Computed values

Task: estimate the rMS-RPBEl result for tetragonal CrRh4 (I4/m, tetragonal).
Answer: computed band gap 0.00 eV

Task: estimate the DD-RSH-CAM result for tetragonal Rb2RuO2Cl4 (I4/mmm, tetragonal).
Answer: computed band gap 5.22 eV

Q: What does LDA give for Ta2O5 (Pmmn) (+3% uniaxial strain along [010])?
A: The computed band gap is 2.07 eV.
Measurements on Ta2O5 (phase not stated) find a band gap of 4.0 eV (n-type).

Task: estimate the BEEF-vdW result for trigonal TiRe3S6Te2 (P3m1, trigonal).
Answer: computed band gap 0.00 eV

Q: What does r2SCAN+SOC give for monoclinic PbC2Si5 (Cm, monoclinic)?
A: The computed band gap is 0.00 eV.

Task: estimate the HISS result for hexagonal aluminum diboride (P6/mmm, hexagonal) (uniaxially strained by +0.5% along [0001]).
Answer: computed band gap 0.00 eV

Task: estimate the HSE03 result for monoclinic GeSnTeSe (Cm, monoclinic).
Answer: computed band gap 0.47 eV

Q: What does optB88-vdW give for Ge5S4Te (C2/m) (remark: doubtful: the gap is so narrow that the bands may be crossed or inverted)?
A: The computed band gap is 0.13 eV.

Task: estimate the DSH result for CsLiZnSe2 (I-4m2).
Answer: computed band gap 3.91 eV

Q: What does HISS give for rhombohedral RaSrSeTe (R3m, rhombohedral) (in the unit cell of BaSrSeTe)?
A: The computed band gap is 2.73 eV.

Q: What does r2SCAN give for rhombohedral Sn2Si2Ge (R3m, rhombohedral) (uniaxially strained by -0.8% along [0001])?
A: The computed band gap is 0.00 eV.

Task: estimate the evGW0@r2SCAN result for cubic ZrRhAs (F-43m, cubic).
Answer: computed band gap 1.86 eV

Q: What does PBEsol give for monoclinic In4Al4P3As5 (Cm, monoclinic)?
A: The computed band gap is 0.85 eV.

Task: estimate the DD-r2SCANH result for monoclinic CsCdInBr2Cl4 (C2, monoclinic) (in the unit cell of CsZnInBr2Cl4).
Answer: computed band gap 6.45 eV

Task: estimate the HSE06 result for orthorhombic TaRuSi (Cmcm, orthorhombic).
Answer: computed band gap 0.00 eV
In the lab, TaRuSi (Ima2) shows a band gap of 0 eV (a metal, no gap).

Task: estimate the BEEF-vdW result for orthorhombic HfVW2 (Cmmm, orthorhombic) (in the unit cell of NbVW2).
Answer: computed band gap 0.00 eV

Task: estimate the HSEsol result for cubic TiNbMoCu (F-43m, cubic) (biaxial ε_∥ = -1%, (001) plane).
Answer: computed band gap 0.00 eV

Task: estimate the HSE06 result for tetragonal Hf2Ta2CN3 (P4mm, tetragonal).
Answer: computed band gap 0.00 eV

Q: What does DSH give for rhombohedral ScZn3InO6 (R3m, rhombohedral)?
A: The computed band gap is 3.72 eV.

Q: What does HSE06 give for L12 Pt3Ni (Pm-3m) (+4.5% shear strain between [110] and [001])?
A: The computed band gap is 0.00 eV.

Task: estimate the HSE06 result for stannite Cu2HgGeTe4 (I-42m).
Answer: computed band gap 0.43 eV

Task: estimate the mBEEF result for tetragonal NaLiIn2Te4 (I-4, tetragonal).
Answer: computed band gap 1.87 eV

Task: estimate the AM05 result for monoclinic Na2Li2ZrO4 (C2/m, monoclinic).
Answer: computed band gap 3.71 eV

Task: estimate the DSH result for hexagonal KInO2 (P63/mmc, hexagonal) (biaxial ε_∥ = +1%, (11-20) plane).
Answer: computed band gap 5.06 eV

Q: What does evGW0@r2SCAN give for orthorhombic CaZn4Se4Te (Imm2, orthorhombic)?
A: The computed band gap is 2.35 eV.

Q: What does rev-vdW-DF2 give for trigonal arsenic triselenide (P-3m1, trigonal) (pressure: 2 GPa)?
A: The computed band gap is 0.25 eV.
Experiment gives As2Se3 (amorphous) at ambient pressure an optical gap of 1.73 eV (optical absorption and reflectivity).

Task: estimate the HSE06 result for orthorhombic HfNb2Mn (Immm, orthorhombic).
Answer: computed band gap 0.00 eV

Q: What does optB88-vdW give for monoclinic Zn2MoWS8 (P2, monoclinic)?
A: The computed band gap is 0.00 eV.

Task: estimate the HSE06@PBE result for rock-salt MgSe (Fm-3m).
Answer: computed band gap 2.71 eV
Measurements on MgSe (zinc blende, F-43m) find a band gap of 4.05 eV (300 K).

Q: What does HSE06 give for tetragonal SrAl3Si (I4mm, tetragonal)?
A: The computed band gap is 0.00 eV.

Task: estimate the DSH result for cubic TaRuP (F-43m, cubic) (in the unit cell of TaRuAs).
Answer: computed band gap 1.17 eV

Task: estimate the GW (G0W0 from PBE) result for β-sodium disulfide (P63/mmc, hexagonal) (+3% biaxial strain in (0001), no Poisson relaxation).
Answer: computed band gap 3.04 eV